Q: What does HSE06 give for MnB4 [#71]?
A: The atomic volume is 7 Å3/atom.
When MnB4 (C2/m) is measured, the volume is 7.33 Å³/atom (diffraction).

Q: What does PBEsol give for GaBiO2 [C2/m]?
A: The ⟨dNN⟩ (O site, 4-fold coordination) is 2.144 Å.

Q: What does HSE06+D3(BJ) give for SeOCl2 [P21/m]?
A: The strong-absorption onset (α = 10 μm⁻¹) is 4.531 eV, the power reflection coefficient at 589 nm is 11.10 %, the 589 nm refractive index is 2.000, the extinction coefficient k at 589 nm is 0.000, the 193 nm refractive index is 1.492 and the extinction coefficient k at 193 nm is 1.094.

Q: What does r2SCAN+D3(BJ) give for ZnBi2Se4 [#160]?
A: The hole eff. mass (directional harmonic avg.) is 1.168 m0.

Task: estimate the r2SCAN result for MAX-phase V2GaC (+1% (0001) biaxial strain).
Answer: density of states within about 0.2 eV of the Fermi energy 0.561 states/eV per atom, E_strain 2.306 meV atom⁻¹ and average in-plane stress (tensile positive) 3.178 GPa

Q: What does MACE-MPA-0 (machine-learned potential) give for Hf2Si3C5 [#119]?
A: The elastic tensor component C44 is 37.05 GPa, the Poisson's ratio from the Hill-averaged bulk and shear moduli is 0.381, the polycrystalline longitudinal sound velocity is 6.000 km s⁻¹, the isotropic aggregate VS is 2.634 km s⁻¹ and the Debye temperature from elastic constants is 381.4 K.

Task: estimate the DD-r2SCANH result for C6F4I2 [#14] (+2% (001) biaxial strain).
Answer: calculated lowest direct band-gap energy E_dir 5.582 eV

Q: What does PET-OMat-S (machine-learned potential) give for Ti2MoN3 [#71]?
A: The atomic volume is 10 Å3/atom.

Q: What does r2SCAN+D3(BJ) give for Sn3SeS3Te2 [P3m1]?
A: The ΔHf is -0.3 eV/atom.

Q: What does r2SCAN give for Pb4SnS3Se2 [#139] (+1% uniaxial strain parallel to [110])?
A: The E_strain is 1.035 meV atom⁻¹ and the applied uniaxial stress (σ > 0 for tension) is 1.233 GPa.

Q: What does r2SCAN+SOC give for VMoGe3As [#8]?
A: The atomic volume is 15 Å3/atom.

Q: What does PBEsol give for Sc2FeAl4Si2 [#139]?
A: The atomic volume is 16 Å3/atom.

Q: What does SevenNet-0+D3(BJ) (machine-learned potential) give for ScInGaAlSe6 [#146]?
A: The ΔHf is -0.8 eV/atom.

Q: What does HSE12+SOC give for LiVPtHg [#216] (in the unit cell of LiVPtZn)?
A: The calculated lowest direct band-gap energy E_dir is 0.772 eV.

Task: estimate the RPA@r2SCAN result for NiRhAl2 [#44].
Answer: ΔHf -0.6 eV/atom

Q: What does PBEsol give for Cs2NaZnF6 [#225] (-1% (111) biaxial strain)?
A: The calculated E_gap is 0.0 eV.

Q: What does PET-OMAD-S (machine-learned potential) give for Al5PAs4 [#166]?
A: The Voigt–Reuss–Hill shear modulus is 37.40 GPa, the E_VRH is 99.09 GPa, the elastic tensor component C11 is 139.5 GPa, the elastic tensor component C12 is 63.13 GPa, the elastic tensor component C13 is 78.16 GPa and the elastic tensor component C33 is 129.7 GPa.

Task: estimate the HSE06 result for V2Se3Te [R3m].
Answer: net spin moment 0.3 μB per atom

Q: What does LDA give for ZrGeO4 [#166] (in the unit cell of ZrHfO4)?
A: The calculated lowest direct band-gap energy E_dir is 1.509 eV.

Q: What does r2SCAN+SOC give for TbYIn2Al4 [#123]?
A: The density of states within about 0.2 eV of the Fermi energy is 0.424 states/eV per atom, the largest local magnetic moment (spin contribution) is 5.865 μ_B and the highest atom-resolved orbital moment mL in absolute value is 0.420 μ_B.

Q: What does LDA give for Cu2CrSe4 [#40]?
A: The density of states within about 0.4 eV of the Fermi energy is 0.607 states/eV per atom, the spin polarisation in the vicinity of the Fermi level is 22.99 % and the largest local magnetic moment (spin contribution) is 1.439 μ_B.

Q: What does PBEsol give for Ti2Ta3V3 [#71] (external pressure of 5 GPa)?
A: The atomic volume is 15 Å3/atom.

Q: What does r2SCAN give for Co2NiCu [#11] (-3% uniaxial strain parallel to [100])?
A: The density of states within about 0.2 eV of the Fermi energy is 0.870 states/eV per atom, the spin polarisation in the vicinity of the Fermi level is -65.75 %, the largest local magnetic moment (spin contribution) is 1.931 μ_B, the E_strain is 7.361 meV atom⁻¹ and the applied uniaxial stress (σ > 0 for tension) is -6.638 GPa.

Task: estimate the PBEsol result for Ba2IrNiO6 [#225].
Answer: a-axis lattice constant 7.970 Å, ρ 8.154 g cm⁻³ and ⟨dNN⟩ 2.136 Å